Crystal	Space group	System	Theory	Remark	Result	experiment
scheelite-type barium molybdate	#88	-	HSE06	-	theoretical band gap 5.7 eV	band gap = 4.43 eV (Urbach fit of absorption edge)
Cr2B (dichromium boride)	#140	-	HSE06	-	density of states N(E) averaged over approximately EF ± 0.2 eV 0.374 states/eV per atom	-
AlB2-type chromium diboride	-	uniaxial strain ε = +1% along [0001]	PBEsol	-	cell volume per atom 7 Å^3/atom	unstrained CrB2 (P6/mmm): volume = 7.82 Å³/atom (diffraction)
Cu2ZnVS4	I-4	-	PET-OMat-S (machine-learned potential)	-	E_form -0.6 eV/atom	-
Co4Cu3	I4/mmm	-	HSE06	doubtful: the run may have ended in a false, metastable or unconverged electronic or spin state	density of states N(E) averaged over approximately EF ± 0.2 eV 0.403 states/eV per atom; spin polarization near EF -54.84 %; highest spin moment of any atom 1.987 μ_B	-
TaNi2Al5	#139	-	HSE06	-	density of states N(E) averaged over approximately EF ± 0.2 eV 0.201 states/eV per atom	-
Zr3PtNiAgAl3	#174	-	MACE-MPA-0 (machine-learned potential)	-	polycrystalline shear modulus in the Voigt-Reuss-Hill approximation 42.61 GPa; Young's modulus (Voigt–Reuss–Hill average) 115.0 GPa; elastic modulus C11 180.3 GPa; elastic modulus C12 88.53 GPa; elastic modulus C13 115.7 GPa; elastic modulus C33 144.0 GPa	-
MnP-type PdSi	Pnma	-	r²SCAN	-	density of states N(E) averaged over approximately EF ± 0.2 eV 0.232 states/eV per atom; polycrystalline shear modulus in the Voigt-Reuss-Hill approximation 70.37 GPa; Young's modulus (Voigt–Reuss–Hill average) 184.6 GPa; ν (Hill average) 0.311; longitudinal sound velocity vl (polycrystalline) 5.829 km/s; transverse sound velocity vt of the polycrystalline aggregate 3.050 km/s	-
Lu3NiGa2Mg3	#189	-	PET-OMat-S (machine-learned potential)	-	cell volume per atom 21 Å^3/atom	-
In3Ga2NSb4	#44	-	LDA	doubtful: it includes the strain energy of another functional's geometry	E_form 0.0 eV/atom	-
Tm2O2Se (thulium oxyselenide)	#164	-	PBEsol+SOC	-	magnetic moment 0.7 μ_B/atom	-
MgAg2HfSe4	#82	-	HSE12s	-	theoretical lowest direct band-gap energy E_dir 3.351 eV; hole effective mass mh* harmonically averaged over directions 1.154 m_e; polycrystalline shear modulus in the Voigt-Reuss-Hill approximation 11.67 GPa; Young's modulus (Voigt–Reuss–Hill average) 32.27 GPa; elastic modulus C11 56.70 GPa; elastic modulus C12 39.58 GPa	-
CdZrN2	#156	in the unit cell of ZnZrN2	PBEsol	-	hole effective mass mh* harmonically averaged over directions 0.450 m_e; elastic modulus C11 444.8 GPa; elastic modulus C12 204.4 GPa; elastic modulus C13 223.3 GPa; elastic modulus C33 445.1 GPa	-
FeVP2O8F2	#2	-	HSE06	-	highest spin moment of any atom 4.314 μ_B	-
AgNa4Cl5	#71	-	HSE06	-	E_form -1.7 eV/atom	-
Co2PtCu2	#166	-	EAM (force field)	-	cell volume per atom 12 Å^3/atom	-